PBEsol+DMFT predicts that AuCrS2 (#166) (+2% biaxial strain in the (10-10) plane, other dimensions held) has a theoretical band gap of 1.04 eV. MGGAC gives ordered Mg$_{0.5}$Zn$_{1.5}$Pd (#191) a theoretical band gap of 0.00 eV. HSE06 predicts that rubidium silver platinum fluoride (RbAgPtF$_6$) (#149) has a theoretical band gap of 4.22 eV. HSE06 predicts that Mg2ZnGa5 (Cmmm) has a theoretical band gap of 0.00 eV. HSE06 predicts that Pd$_3$Ag intermetallic (#12) has a theoretical band gap of 0.00 eV. evGW@r2SCAN gives Li$_4$CuAsBrCl (#44) a theoretical band gap of 2.67 eV. AM05 predicts that La$_2$BCl (#166) has a theoretical band gap of 0.00 eV. r2SCAN gives platinum silver boride (Pt$_2$AgB) (#65) a theoretical band gap of 0.00 eV. LC-ωPBE predicts that lithium calcium iodide (Li$_2$CaI$_4$) (#12) has a theoretical band gap of 9.94 eV. HSE06 gives CaZn4Se4Te (Imm2) a theoretical band gap of 2.02 eV. HSE06 predicts that NaAlSeS (#5) has a theoretical band gap of 3.98 eV. AM05 gives InAl$_2$P$_2$Sb (#8) (+1.2% uniaxial strain along [100]) a theoretical band gap of 1.03 eV. HSE12s predicts that ordered YTe$_{0.5}$Se$_{0.5}$ (#160) (-1.5% uniaxial strain along [11-20]) has a theoretical band gap of 0.00 eV. LDA gives ordered Si$_{0.5}$Ge$_{0.5}$ (#166) a theoretical band gap of 0.34 eV. When Si0.5Ge0.5 (alloy, amorphous) is measured, the optical gap is 1.45 eV (film, hydrogenated a-Si,Ge:H, about 50 at.% Ge, glow discharge, Tauc plot). WC predicts that ordered Ti$_{0.25}$Hf$_{0.75}$ (#123) has a theoretical band gap of 0.00 eV. PBEsol gives titanium gallium nitride (TiGaN$_2$) (#123) a theoretical band gap of 0.00 eV. PBE0 gives ordered In$_{0.2}$Ga$_{0.8}$Sb (#160) (-1.2% biaxial strain in the (0001) plane) a theoretical band gap of 1.06 eV. LDA gives MgPb$_2$S$_2$Se (#139) (at 8 GPa) a theoretical band gap of 0.57 eV. LDA predicts that lithium silver titanium sulfide (LiAg$_3$TiS$_4$) (#215) has a theoretical band gap of 1.30 eV. N12-SX gives CsVOBr$_2$Cl$_2$ (#5) a theoretical band gap of 2.30 eV. M05-2X gives ordered In$_{0.2}$Al$_{0.8}$P (#160) a theoretical band gap of 3.82 eV. evGW@r2SCAN predicts that K$_2$TeBr$_6$ (#87) has a theoretical band gap of 4.18 eV. As measured, K2TeBr6 (P21/c) has an optical gap of 2.17 eV (optical). HSE06 predicts that tetragonal BaO$_2$ (-4.5% biaxial strain in the (110) plane, other dimensions held) has a theoretical band gap of 3.72 eV. v2-sregTM predicts that niobium silicide (NbSi$_2$) (#63) (+1.2% biaxial strain in the (001) plane) has a theoretical band gap of 0.00 eV. In the lab, unstrained NbSi2 (phase not stated) shows a band gap of 0 eV (metallic, no gap).